Formula  Space group  Case  Functional  Remark  Maximum zone-center phonon frequency (no LO-TO splitting) [1/cm]  experiment
MnNi2  P-3m1  -  LDA  without LO-TO splitting  297  -
Rh2S3  R-3c  at 6 GPa  PBE  without LO-TO splitting  439  -
yttria (Y2O3)  P-3m1  in the La2O3 lattice  PBE+D3(BJ)-ATM  without LO-TO splitting  412  unstrained Y2O3 (Ia-3): highest zone-centre phonon 592 cm⁻¹ (powder, Raman)
Ta2WN3  P-6  -  MACE-MPA-0 (machine-learned potential)  without LO-TO splitting  455  -
Ga3Al2InN6  P31m  -  PET-OMat-S (machine-learned potential)  without LO-TO splitting  722  -
B2NP  P-4m2  -  RPBE  without LO-TO splitting  912  -
ZrSi4C5  R3m  in the GeSi4C5 lattice  PBE  without LO-TO splitting  974  -
vacancy-ordered double perovskite cesium hexachlorotitanate  -  -  PET-OMat-S+D3(BJ) (machine-learned potential)  without LO-TO splitting  315  -